First-principles data

Mg$_3$Zn$_5$S$_6$Te$_2$ (P3m1, no. 156) by PBEsol → bulk modulus 60 GPa
CdPb3Zn4Se8 (P3m1) by HSE06 → volume 29.0 Å³ per atom
CaZnGe (P6$_3$/mmc, no. 194) by r2SCAN → bulk modulus 56 GPa
Sr2MnWO6 (No. 14) by r2SCAN+rVV10 (remark: not the ground state) → highest spin moment of any atom 4.287 μB; vs experimental value: ordered moment 4.54 μB (for Mn, 2.4 K, neutron powder diffraction)
CdZnSnO$_4$ (Pmma, no. 51) by MACE-MPA-0 (machine-learned potential) → volume 13.4 Å³ per atom
B$_5$PAs$_3$Sb (R3m, no. 160), (0001)-plane biaxial strain: +0.5% by HSE06 → computed E$_g$^dir 2.206 eV
SiN$_2$ (Pa-3, no. 205), (001)-plane biaxial strain: +1.2% by LDA → computed E$_g$^dir 5.716 eV
LuBiC$_3$N$_6$ (R3, no. 146) by mTASK → computed E$_g$ 4.12 eV
NpCl3 (P63/m) by HSE06 → computed E$_g$ 3.36 eV
W2S3Te, sheet by LDA (remark: doubtful) → ionization potential 6.07 eV
GeH$_3$BCl$_5$PSi (P2$_1$/m, no. 11), 1 GPa by r2SCAN+rVV10 → CBM effective mass 1.80 mₑ
Z phase (NbCrN), (100)-plane biaxial strain: +0.8% by HSE06 → computed E$_g$ 0.00 eV
W$_2$TiS$_5$Te (Cm, no. 8), (001)-plane biaxial strain: +1% by HSE06+D3 → computed E$_g$^dir 0.892 eV, strain energy per atom 1.159 meV/atom, avg. in-plane stress (+ = tension) 1.084 GPa
Pt$_7$Pb (Fm-3m, no. 225), (110)-plane biaxial strain: -2% by PBEsol → strain energy per atom 7.510 meV/atom, avg. in-plane stress (+ = tension) -3.584 GPa
MoReS4 (P21/m), at 4 GPa by rev-vdW-DF2 → computed E$_g$ 0.00 eV
Pb4CdSe2Te3 (R3m) by LDA → computed E$_g$ 0.39 eV
MgZn$_2$ (C2/c, no. 15) by PET-OMAD-S (machine-learned potential) → volume 16.0 Å³ per atom; vs experimental value: MgZn2 (P63/mmc): volume 16.23 Å³/atom (diffraction)
ZrMoSn2S8 (C2/m), -1.2% uniaxial strain along [100] by r2SCAN → volume 23.1 Å³ per atom
Tl$_2$GeI$_4$ (I4/mmm, no. 139) by PET-OMAD-S (machine-learned potential) (remark: without LO-TO splitting) → maximum zone-center phonon frequency (no LO-TO splitting) 99 cm⁻¹
BClBrI (P2$_1$/m, no. 11), (010)-plane biaxial strain: -0.5% by LDA → computed E$_g$ 3.22 eV
PbSn$_2$Mg$_2$Te$_5$ (I4mm, no. 107) by PBEsol → formation energy per atom -0.49 eV per atom
BaSrCo$_4$O$_8$ (P-3, no. 147) by HSE06 → net magnetic moment μ 0.29 μ_B/atom
Mn$_2$In$_3$ (P4/m, no. 83) by MACE-MPA-0 (machine-learned potential) (remark: not the ground state) → VRH shear modulus G 12.44 GPa, polycrystalline Young's modulus (Hill) 34.75 GPa, single-crystal elastic constant C11 74.04 GPa, single-crystal elastic constant C12 46.49 GPa, single-crystal elastic constant C13 47.41 GPa, single-crystal elastic constant C33 71.13 GPa
Sc3IrO6 (R-3), -1% biaxial strain in the (0001) plane by r2SCAN → CBM effective mass 2.50 mₑ